According to r2SCAN, with HSE06's ε∞, schafarzikite-type NiSb<sub>2</sub>O<sub>4</sub> has a static dielectric constant ε<sub>0</sub> of 9.7.

According to DFT-HSE06, CuCdGaS<sub>3</sub> in C222<sub>1</sub>, No. 20 has a static dielectric constant ε<sub>0</sub> of 8.9.

According to PBE0, CaHf<sub>4</sub>N<sub>6</sub> in Cmcm, No. 63 has a static dielectric constant ε<sub>0</sub> of 33.6.

At the r2SCANh level, K3Bi2(BO3)3 in P21/c shows a static dielectric constant ε<sub>0</sub> of 11.4.

According to r2SCAN, with HSE06's ε∞, K<sub>3</sub>MoO<sub>4</sub> in Pmn2<sub>1</sub>, No. 31 has a static dielectric constant ε<sub>0</sub> of 5.7.

At the DFT-r2SCAN level, strontium scandate in Cmcm, No. 63 shows a static dielectric constant ε<sub>0</sub> of 20.7.

At the r2SCANh level, langasite-type CTGS shows a static dielectric constant ε<sub>0</sub> of 22.7. Experiment gives it a static permittivity of 21.62 (along c, 295 K, free).

According to r2SCANh, KLaO<sub>2</sub> in R-3m, No. 166 has a static dielectric constant ε<sub>0</sub> of 17.5.